Calculated properties

With GGA-PBEsol, we obtain for MgSnN2 (space group R3m) an atomic volume of 14.1 Å³/atom.
With GGA-PBEsol, we obtain for PtPdSi2 (space group Pmn21) (+2.4% uniaxial strain along [100]) an atomic volume of 14.8 Å³/atom.
Calculations on Cd2SeTe (space group R3m) with r²SCAN yield an atomic volume of 31.8 Å³/atom.
With GGA-PBEsol, we obtain for MnPtSb (space group P-43m) an atomic volume of 19.8 Å³/atom. Measurements on MnPtSb (F-43m) find a volume of 19.86 Å³/atom (diffraction).
Calculations on Mn3PtNi8 (space group C2/m) with GGA-PBEsol yield an atomic volume of 11.2 Å³/atom.
Calculations on hexagonal NiSe with PET-OMat-S (machine-learned potential) yield an atomic volume of 15.4 Å³/atom. In experiments on NiSe (P63/mmc), the volume is 15.55 Å³/atom (diffraction).
Calculations on LaRh5 (space group P6/mmm) with GGA-PBEsol yield an atomic volume of 16.9 Å³/atom.
With GGA-PBEsol, we obtain for Al3InP4 (space group P-43m) (biaxially strained by +1% in the (001) plane) an atomic volume of 21.8 Å³/atom.